Calculated properties

GFN1-xTB (tight binding) gives NbMoSe2S2 in P-6m2, hexagonal (SL with (m, n) = (4, 4)) (remark: doubtful: it relaxed to a cell whose proportions differ from the given one's by over 8%) a volume of 17.9 Å³/atom.
HSE06 predicts that a 2D sheet of BiSbTe3 (two monolayers stacked with a 180° twist, tellurium above tellurium) has a computed band gap of 1.00 eV.
PBEsol gives FePtB2 in Pmc21, orthorhombic (remark: doubtful) a density of states within about 0.4 eV of the Fermi level of 0.416 states/eV per atom.
PBE predicts that ordered Zr0.5Ti0.5Si in Pmn21, orthorhombic has a volume of 16.3 Å³/atom.
PET-OMat-S (machine-learned potential) predicts that Sn2Ge2SeSTe2 in P4mm, tetragonal (SL with (m, n) = (1, 1)) has a volume of 28.4 Å³/atom.
PET-OMAD-S (machine-learned potential) predicts that TaWSi2C4 in P2221, orthorhombic (SL with (m, n) = (2, 2)) has a bulk modulus of 216 GPa.
PBE+D3(BJ) predicts that a 2D sheet of Ce2TeI2 (parallel-stacked bilayer, I on top of Te) has a work function of 3.79 eV.
rVV10 predicts that Ge4S2TeSe in Pm, monoclinic (SL with (m, n) = (3, 3)) has a volume of 25.0 Å³/atom.
r²SCAN gives ordered Al0.5Ga0.5Sb in P3m1, trigonal (SL with (m, n) = (4, 4)) a volume of 29.2 Å³/atom.
PBE predicts that Cd2MgZnTe4 in I-4, tetragonal (SL with (m, n) = (1, 1)) (remark: doubtful: it includes the strain energy of another functional's geometry) has a formation energy of -0.54 eV/atom.
PBE gives Co2NiPtCu4 in P4mm, tetragonal (SL with (m, n) = (1, 1)) a computed band gap of 0.00 eV.
SevenNet-l3i5+D3(BJ) (machine-learned potential) gives HfZrSn2S6Se2 in P3m1, trigonal (SL with (m, n) = (1, 1)) a formation energy of -1.01 eV/atom.
PBEsol+D3(BJ) gives a 2D sheet of GaSe (parallel-stacked bilayer, Se on top of Se) an electron affinity of 3.62 eV.
PBEsol predicts that ordered Hf0.5Ti0.5O2 in P-4m2, tetragonal (remark: doubtful) has a hole mass (harmonic mean over directions) of 1.120 m_e.
PBE gives ScInGaN3 in Cm, monoclinic a mean distance from Ga to its 4 nearest neighbours of 1.981 Å.
PET-MAD-S 1.6 (machine-learned potential) predicts that SrZnNF in P4/nmm has a bulk modulus of 85 GPa.
PBE+D3(BJ) gives a 2D sheet of ordered GaSe0.5S0.5 a formation energy of -0.57 eV/atom.
r2SCAN+rVV10 gives a sheet of WSTe (two layers, turned 180°, S over W) (remark: doubtful) an electron affinity of 3.06 eV.
PBE+D3(BJ) gives BeBrCl in Pccm, orthorhombic (SL with (m, n) = (2, 2)) a shear modulus (Hill average) of 6.91 GPa, a Young's modulus (Hill average) of 17.05 GPa and a Poisson's ratio (Hill average) of 0.234.
PBEsol predicts that InGaAl2P4 in R3m, rhombohedral (SL with (m, n) = (1, 1)) has a volume of 21.5 Å³/atom.
PBEsol predicts that TaNbCN in P-6m2, hexagonal (SL with (m, n) = (2, 2)) has a formation energy of -0.82 eV/atom.
PBE gives Ba2AsPBr2 in P1, triclinic (SL with (m, n) = (1, 1)) (remark: doubtful: the gap is so narrow that the bands may be crossed or inverted) a computed band gap of 0.08 eV.
optB88-vdW gives a 2D sheet of ZrS2 an electron affinity of 5.67 eV.
PET-OMat-S (machine-learned potential) predicts that Zr2NiPtGe2 in P-4m2, tetragonal (SL with (m, n) = (4, 4)) has a formation energy of -0.87 eV/atom.
PBEsol+D3(BJ) predicts that a 2D sheet of ordered In0.5Ga0.5Se (remark: doubtful) has an electron affinity of 4.14 eV.
PBEsol gives TiVSi2 in Immm a volume of 13.5 Å³/atom.
PBEsol gives HfTiSi2O8 in Cmmm, orthorhombic (SL with (m, n) = (1, 1)) a hole mass (harmonic mean over directions) of 1.720 m_e.
MS2 gives a 2D sheet of GeSb2Se4 (untwisted bilayer, Se over a subsurface Se site of the other layer) a density of states within about 0.2 eV of the Fermi level of 0.111 states/eV per atom.
SevenNet-l3i5 (machine-learned potential) predicts that LaScNb2O8 in Cm has a formation energy of -2.96 eV/atom.
Measurements on Al (Fm-3m) find a volume of 16.60 Å³/atom (diffraction). r²SCAN gives dhcp Al in P63/mmc, hexagonal a volume of 15.9 Å³/atom.
MACE-MPA-0 (machine-learned potential) gives Mg2CdAsP in P-4m2, tetragonal (SL with (m, n) = (4, 4)) a formation energy of -0.36 eV/atom.
PBEsol gives Fe2PtPd in Pmmm, orthorhombic a density of states within about 0.4 eV of the Fermi level of 0.729 states/eV per atom, a spin polarisation near the Fermi level of -46.92 % and a largest spin moment on one atom of 2.937 μB.